monoclinic Nb$_8$AgPd$_3$ (space group #12) | r²SCAN | density of states within about 0.4 eV of the Fermi level 0.688 states/eV per atom | highest zone-centre vibration of the computed cell 245.5 cm⁻¹ | energy of mixing from Nb2Pd and Nb2Ag in the Fmmm structure -0.487 meV/atom
tetragonal Li$_4$BaN$_2$ (space group #141) | vdW-DF2 | formation energy -0.63 eV per atom
KRb3AuICl2 (space group Pm) | HSE06 | calculated smallest direct gap 3.827 eV
TlCuS (space group P4/nmm) | r2SCAN+rVV10 | lattice constant a 3.855 Å | lattice constant c 8.261 Å | density 8.116 g/cm³ | mean distance to the nearest neighbour 2.616 Å | mean distance from Cu to its 4 nearest neighbours 2.388 Å [experiment: a = 3.922, c = 8.123 Å (X-ray diffraction)]
Cd2Pb2SSe3 (space group P3m1) | M05-2X | calculated band gap 3.75 eV
trigonal ordered Cd$_{0.75}$Zn$_{0.25}$S$_{0.5}$Te$_{0.5}$ (space group #156) | r²SCAN | volume 28.5 Å³ per atom
tetragonal Ca$_3$BN$_3$ (space group #123) | PET-MAD-S 1.6 (machine-learned potential) | volume 14.6 Å³ per atom [experiment: volume = 14.78 Å³/atom (diffraction)]
monoclinic TaGaSeCl$_4$ (space group #5), ε_[100] = -2%, uniaxial | rVV10 | lowest optical phonon at the zone centre (negative if imaginary) 28.46 cm⁻¹
tetragonal Cu$_2$GaZn$_3$ (space group #115), using the Cu$_2$GaAl$_3$ cell parameters | PBEsol | resistivity times mean free path, ρλ (along c) 7.905 10⁻¹⁶ Ω m²
trigonal CsSnTlCl$_6$ (space group #149) | evGW@r2SCAN | calculated smallest direct gap 4.345 eV
PdAlF6 (space group C2/m) | vdW-DF-cx (remark: without LO-TO splitting) | highest zone-center phonon frequency 646 cm⁻¹
cubic MnRuPdAl (space group #216), using the MnRuNiAl cell parameters | PBEsol | net magnetic moment 0.99 μB per atom
cubic Nb$_6$IrSn (space group #200) | PBEsol (remark: without LO-TO splitting) | highest zone-center phonon frequency 248 cm⁻¹
monoclinic MgRuSn$_2$O$_6$ (space group #12) | MACE-MPA-0 (machine-learned potential) | formation energy -1.55 eV per atom
TiCrNiAl (space group F-43m), -2.4% uniaxial strain along [001] | r²SCAN | largest spin moment on one atom 3.577 μB | energy relative to the unstrained cell 2.430 meV/atom | uniaxial stress, positive in tension -2.387 GPa
tetragonal CaNb$_2$Ir$_2$ (space group #139) | r²SCAN | formation energy -0.55 eV per atom
rhombohedral ordered Ga$_{0.4}$Al$_{0.6}$P$_{0.6}$As$_{0.4}$ (space group #160) | PBEsol | hole mass (harmonic mean over directions) 0.236 m_e
NbSiP (space group P4/nmm) | BLYP | formation energy -0.46 eV per atom
tetragonal In$_2$CO (space group #122) | r²SCAN | volume 16.4 Å³ per atom
fluorite-type AuIn$_2$, +1.5% strain along [110], no Poisson relaxation | CHGNet 0.3.0 (machine-learned potential) | energy relative to the unstrained cell 0.725 meV/atom | uniaxial stress, positive in tension 0.640 GPa
Cs2H2FI3 (space group Fmm2) | ωB97X | calculated band gap 8.15 eV
monoclinic CaLaAgSe$_3$ (space group #11) | PBEsol | formation energy -1.54 eV per atom
tetragonal MnCo$_2$Pd (space group #99) | PBEsol+SOC | net magnetic moment 1.85 μB per atom
orthorhombic RbNaAuBi (space group #40) | r²SCAN | volume 34.0 Å³ per atom